Simulation summary

crystal  symmetry  case  functional  result  lab value
BAsO3  P-1  -  r²SCAN+rVV10  net magnetization 0.00 μB per atom  -
Ag2CuO2  Immm  -  r²SCAN+U  shear modulus 21 GPa; Young's modulus (Y) 60 GPa  -
AsO6Sc3  No. 148  -  r²SCAN+rVV10  heat of formation -3.22 eV per atom  -
chromium silicon tritelluride  No. 148  element: Cr  r²SCAN+U+V (U and V by linear response)  band gap calculated with r²SCAN+U+V 0.21 eV  band gap = 0.4 eV (layered rhombohedral R-3, single crystal, 300 K, UV-visible absorption)
Bi2O4V  No. 15  -  r²SCAN+U+rVV10  calculated density 7.60 g/cm³; formation energy with respect to competing phases 52 meV per atom; density of states at the Fermi energy 0.02 per eV per atom  -
As5Ca3Fe3P  No. 2  double counting: fixed, bands: pbesol, kelvin: 600  PBEsol+DMFT at 600 K with a fixed double counting  magnetic-ion PDOS normalized to the total DOS at the poorer DMFT gap edge (0 when the gap is absent or determined by a wide band) 0.00 %  -
Au5FGe3  No. 1  -  r2SCAN  calculated density 11.89 g/cm³; formation energy with respect to competing phases 49 meV per atom; cohesive energy E_c 3.61 eV per atom; density of states at the Fermi energy 0.18 per eV per atom  -
CuW2O7  C2/c  -  r²SCAN+rVV10  heat of formation -2.01 eV per atom  -